Computed values

We ran PBE+D3(BJ) on a neutral vacancy on the tellurium sublattice (V_Te) in WSTe (P-6m2) (24-atom supercell, elemental reference states) and found that its ΔE_f is 1.84 eV.
We ran optB88-vdW on the (10-11) surface of GeBi2Se2Te2 (R-3m) (3.6 Å film) and found that its EA is 4.37 eV.
When a sheet of BiTeCl (P63mc) (2 monolayers) is calculated with LDA (remark: doubtful), the EA is 6.06 eV.
When MnFeTe2 (P-3m1) is calculated with LDA (remark: doubtful), the average DOS within approximately ±0.2 eV of the Fermi level is 0.635 states/eV per atom and the spin polarization near the Fermi level is 3.14 %.
We ran PBEsol on HfZrC2 (P4/mmm) and found that its mean atomic volume is 12.5 Å^3/atom.
When a sheet of ordered As2S1.5Se1.5 (Cm) (1 ML) is calculated with PBE+D3(BJ), the EA is 4.41 eV.
We ran PBE+D3(BJ) on As4S2Se2Br3Cl (Pm) (remark: doubtful) and found that its hole effective mass (harmonic mean over directions) is 1.775 m0.
We ran EAM (force field) on Fe5Co4Ni (P4/mmm) and found that its C44 is 123.6 GPa and its Poisson's ratio (Voigt–Reuss–Hill average) is 0.340.
We ran PBE+D3(BJ) on a sheet of GeS2 (P42/nmc) (3 monolayers) and found that its electron effective mass is 0.24 m0.
We ran r2SCAN on a (100)-oriented surface of Mg3SSeTe (Imm2) (10.7 Å thick film) and found that its EA is 3.09 eV.
We ran PBE on a (10-10)-oriented surface of hexagonal close-packed Ru (4.7 Å thick film) and found that its surface energy is 2.81 J/m².
We ran HSE06@PBE on a (001)-oriented surface of ZnSnO3 (C2/m) (5.9 Å thick film) and found that its EA is 5.42 eV.
When CoPdGeSi (P4mm) is calculated with LDA (remark: doubtful: it includes the strain energy of another functional's geometry), the E_f is -0.34 eV per atom.
We ran PET-OMat-S (machine-learned potential) on Cs2SnGeBr3Cl3 (Pmmm) and found that its mean atomic volume is 35.7 Å^3/atom.
We ran r2SCAN on InGaScAlO6 (Cm) (remark: doubtful: it includes the strain energy of another functional's geometry) and found that its InGaAl2O6–InGaSc2O6 mixing energy (Cm endmembers as reference) is -57.51 meV atom⁻¹.
We ran PBEsol on a sheet of ordered Sn0.5Ge0.5Te2 and found that its mean NN distance is 2.829 angstrom, its geometric thickness (center to center of the outermost atoms) is 3.566 angstrom, its a is 3.895 angstrom, its lattice parameter b is 6.829 angstrom and its mean interatomic distance between tellurium and its 3 nearest neighbouring atoms is 2.863 angstrom.
When a (100)-oriented surface of ferroelectric NaNO2 (7.1 Å thick film) is calculated with PBEsol, the surface energy is 0.18 J/m².
When Au substituting for Mn in Rb2MnS2 (Ibam) (1 in 6) is calculated with r2SCAN (remark: not the ground state), the a is 7.166 angstrom, the lattice parameter b is 13.03 angstrom, the c-axis length is 6.563 angstrom, the average nearest-neighbor distance at the 4-coordinate dopant site is 2.765 angstrom and the volume change per atom is 1.968 %.
When an arsenic-on-sulfur substitution (As_S) in HgCdSTe (P-4m2) (1 out of 8) is calculated with PBE, the ΔE_sub is 1.25 eV.
We ran PBE+D3 on neutral antimony on the phosphorus site (Sb_P) (site 3 of 3) in Ga5AlP3Sb3 (P3m1) (36-atom supercell, elemental reference states) (remark: doubtful: it includes the strain energy of another functional's geometry) and found that its ΔE_f is 0.36 eV.
When a (110)-oriented surface of VRuSi (F-43m) (8.0 Å thick film) is calculated with PBE, the E_vac − E_F is 3.85 eV.
Measurements on bulk ZrO2 (P21/c) find a band gap of 5.5 eV. When a (001)-oriented surface of baddeleyite (ZrO2) (5.3 Å thick film) is calculated with HSEsol (remark: doubtful: the cells may differ in a second way, such as a distortion that only some of them made, so their differences needn't come from the stated change), the calculated bandgap energy is 5.43 eV.
When a neutral vacancy on the nitrogen sublattice (V_N) in cubic Si3N4 (28 atoms per supercell) is calculated with PBEsol (remark: doubtful), the net spin magnetization integrated over the cell is 0.304 Bohr magnetons and the largest on-site spin moment is 0.093 Bohr magnetons.
We ran LAK on B2AsSb (P3m1) and found that its calculated direct band gap is 1.507 eV.
When SrCo2As2 (I4/mmm) is calculated with AM05, the E_f is -0.61 eV per atom.
When MgZn5O6 (P-4m2) is calculated with PBE+D3(BJ), the mean atomic volume is 14.8 Å^3/atom.
We ran PBEsol on Si2CGe (R3m) and found that its E_f is 0.30 eV per atom.
We ran r2SCAN on the (100) surface of SrCu2O3 (Cmmm) (7.8 Å film) and found that its EA is 4.16 eV.
Experiment gives GaP (P63mc) a band gap of 2.19 eV (nanostructure, film, 10 K, photoluminescence excitation). When a (11-20)-oriented surface of wurtzite GaP (P63mc) (3.9 Å thick film) is calculated with PBEsol+D3(BJ), the calculated direct band gap is 1.950 eV.
We ran GFN1-xTB (tight binding) on ordered Si0.875Ge0.125 (R3) and found that its average DOS within approximately ±0.4 eV of the Fermi level is 0.208 states/eV per atom and its ΔH_mix from the Ia-3 end members Si and Ge is -52.83 meV atom⁻¹.
When Li substituting for Na in Na2CaOF2 (P4/mmm) (1 in 8) is calculated with PBE, the ΔE_sub is -0.36 eV.
When Sb2Se3 (orthorhombic, Pbnm setting, Pnma) is measured, the ionisation energy is 5.13 eV ((100) face, XPS valence band edge and secondary electron cut-off). We ran PBE+D3(BJ) on a sheet of Sb2Se3 (Pnma) (4 monolayers) and found that its E_vac − E_VBM is 4.98 eV.